Calculated properties

| crystal | space group | system | method | remark | result | observed |
|---|---|---|---|---|---|---|
| Ba₄SrMgN₂Bi₂ | Cmmm, No. 65 | - | SevenNet-0 (machine-learned potential) | - | heat of formation -0.8 eV per atom | - |
| YbTlSe₂ | P6₃/mmc, No. 194 | using the CsYbSe₂ cell parameters | r2SCAN | 4f levels left out | directionally averaged hole effective mass (harmonic mean) 0.369 m_0 | - |
| HfS₃ | P2₁/m, No. 11 | - | HSE06+D3 | - | theoretical lowest direct bandgap 1.984 eV; directionally averaged hole effective mass (harmonic mean) 0.759 m_0 | HfS3 (monoclinic ZrSe3-type, P21/m): smallest direct gap 2.3 eV (nanostructure, UV-vis-NIR absorption) |
| Sr₂Cs₂PAs | P4mm, No. 99 | (001) in-plane biaxial strain of -2.25% | rMS-RPBEl | - | atomic volume 42 Å^3/atom | - |
| W₂Nb₂CN₂ | C2, No. 5 | ordered C2 structure | PBEsol | - | atomic volume 11 Å^3/atom | - |
| TlNa₂PO₄ | I4̄2m, No. 121 | - | HSE06 | - | atomic volume 15 Å^3/atom | - |
| Cd₂BaK₂S₄ | C2/m, No. 12 | - | PET-MAD-S 1.6 (machine-learned potential) | - | atomic volume 30 Å^3/atom | - |
| Ga₂ScY₅O₂ | Amm2, No. 38 | [010], [100] shear strain component = +4.5% | PBEsol | - | electronic density of states near the Fermi level (within about 0.2 eV) 0.722 states/eV per atom; strain-induced change in total energy 6.802 meV per atom; shear stress σ_s 2.449 GPa | - |
| Ga5SeS4 | Immm | - | PBEsol | - | atomic volume 18 Å^3/atom | - |
| La6SbPO6 | Cm | - | r2SCAN | - | heat of formation -3.1 eV per atom | - |
| AlCoFe₆ | P4/mmm, No. 123 | - | mBEEF | - | magnetization M 2.1 Bohr magnetons per atom | - |
| orthorhombic MoO₃ | - | - | M06-2X | - | theoretical energy gap 6.2 eV | band gap 2.9 eV (direct) |
| Ti₃Hf₃GeSi₂ | P6̄2m, No. 189 | - | r2SCAN+SOC | - | electronic density of states near the Fermi level (within about 0.2 eV) 0.502 states/eV per atom | - |
| WNb₅Si₄ | P4/mmm, No. 123 | - | r2SCAN | - | bulk modulus B_0 188 GPa | - |
| AlCuCo | I4mm, No. 107 | - | PBEsol | - | elastic stiffness c13 151.6 GPa; elastic stiffness c33 205.7 GPa; elastic stiffness c44 131.5 GPa; Poisson's ratio from the Hill-averaged bulk and shear moduli 0.300; longitudinal acoustic velocity (polycrystalline average) 6.262 km s⁻¹; transverse acoustic velocity v_T in polycrystalline form 3.350 km s⁻¹ | - |
| SnCdBeO₄ | P4̄2c, No. 112 | - | MACE-MPA-0 (machine-learned potential) | - | G_H 26.97 GPa; isotropic Young's modulus in the Voigt–Reuss–Hill (VRH) scheme 73.03 GPa; highest zone-center phonon frequency of the computed cell 719.4 cm-1; ΔE vs. I4̄ order 42.90 meV per atom; Poisson's ratio from the Hill-averaged bulk and shear moduli 0.354; longitudinal acoustic velocity (polycrystalline average) 4.812 km s⁻¹ | - |